1. La$_{9}$In$_{3}$C$_{2}$ (P$\bar{3}$m1, #164): r2SCAN meta-GGA formation enthalpy -0.48 eV atom⁻¹
2. Sc$_{8}$O$_{3}$N$_{2}$ (C2/m, #12), spin-restricted: r2SCAN meta-GGA formation enthalpy -2.04 eV atom⁻¹
3. BaMg2O3 (Cmc21): r2SCAN meta-GGA formation enthalpy -2.81 eV atom⁻¹
4. Zn$_{2}$SnGeP$_{4}$ (I$\bar{4}$, #82): HSE06 hybrid DFT formation enthalpy -0.27 eV atom⁻¹
5. Sc$_{3}$TlB (Pm$\bar{3}$m, #221): r2SCAN meta-GGA formation enthalpy -0.44 eV atom⁻¹
6. Ag$_{2}$ZnSnTe$_{3}$S (Cm, #8): HSE06+D3 formation enthalpy -0.26 eV atom⁻¹
7. CsZnScS$_{3}$ (Cmcm, #63): r²SCAN+rVV10 formation enthalpy -1.70 eV atom⁻¹
8. Ho$_{2}$Pt$_{6}$B (R$\bar{3}$m, #166): r2SCAN meta-GGA formation enthalpy -1.09 eV atom⁻¹
9. In2Te3 (P-3m1): HSE06+D3 formation enthalpy -0.32 eV atom⁻¹ [measured: In2Te3 (β, F-43m): formation enthalpy = -199 kJ/mol]
10. Cr23C6-type Co$_{23}$B$_{6}$: r2SCAN meta-GGA formation enthalpy -0.09 eV atom⁻¹
11. orthorhombic Ag$_{2}$CrO$_{4}$: r2SCAN meta-GGA formation enthalpy -1.17 eV atom⁻¹ [measured: formation enthalpy = -176.2 kcal/mol, or -1.092 eV/atom (298 K)]
12. SrMg$_{2}$O$_{3}$ (Immm, #71): r²SCAN0 formation enthalpy -2.92 eV atom⁻¹
13. CuAs$_{3}$ (Pmmn, #59): r2SCAN meta-GGA formation enthalpy -0.01 eV atom⁻¹
14. Ba2Au17 (R-3m): r2SCAN meta-GGA formation enthalpy -0.31 eV atom⁻¹
15. BaZnAsF (P4/nmm, #129): r2SCAN meta-GGA formation enthalpy -2.09 eV atom⁻¹
16. ScCrCl6 (P-31c): r²SCAN+U+rVV10 formation enthalpy -1.92 eV atom⁻¹
17. Ti2GaN (P63/mmc): r2SCAN meta-GGA formation enthalpy -1.33 eV atom⁻¹
18. pašavaite (Pd$_{3}$Pb$_{2}$Te$_{2}$): r2SCAN meta-GGA formation enthalpy -0.41 eV atom⁻¹
19. SnS$_{2}$O$_{6}$F$_{2}$ (P2$_{1}$/c, #14): PBE0 formation enthalpy -1.52 eV atom⁻¹
20. TaSe$_{5}$ (Cmcm, #63): r²SCAN+D4 formation enthalpy -0.44 eV atom⁻¹
21. Ra$_{2}$Sc$_{2}$O$_{5}$ (Pbam, #55): r2SCAN meta-GGA formation enthalpy -3.32 eV atom⁻¹
22. ScZrSn (P4/nmm, #129): r2SCAN meta-GGA formation enthalpy -0.62 eV atom⁻¹
23. VS$_{3}$ (P2$_{1}$/m, #11): r²SCAN+rVV10 formation enthalpy -0.79 eV atom⁻¹
24. Ca$_{2}$Nb$_{2}$O$_{7}$ (Fd$\bar{3}$m, #227): HSE06 hybrid DFT formation enthalpy -2.99 eV atom⁻¹ [measured: Ca2Nb2O7 (P21): formation enthalpy = -3.153 eV/atom (298.15 K)]
25. LaZrSbO$_{6}$ (P312, #149): PBE0 formation enthalpy -2.80 eV atom⁻¹
26. HfNbCu (P4/nmm, #129): r2SCAN meta-GGA formation enthalpy -0.10 eV atom⁻¹
27. Ba$_{2}$NH (R$\bar{3}$m, #166): r²SCANh formation enthalpy -0.66 eV atom⁻¹
28. Cu$_{2}$CdSnSe$_{3}$S (Cm, #8): r2SCAN meta-GGA formation enthalpy -0.47 eV atom⁻¹
29. RbSmSe4 (P4/nbm): r²SCAN+rVV10 formation enthalpy -1.38 eV atom⁻¹
30. CaCuO$_{2}$ (P4/mmm, #123): r²SCAN+U formation enthalpy -2.05 eV atom⁻¹
31. rock-salt LaSe: r2SCAN meta-GGA formation enthalpy -2.26 eV atom⁻¹ [measured: formation enthalpy = -398.5 kJ/mol (298 K)]
32. Zr$_{2}$TiSi$_{2}$ (P4/mbm, #127): r2SCAN meta-GGA formation enthalpy -0.90 eV atom⁻¹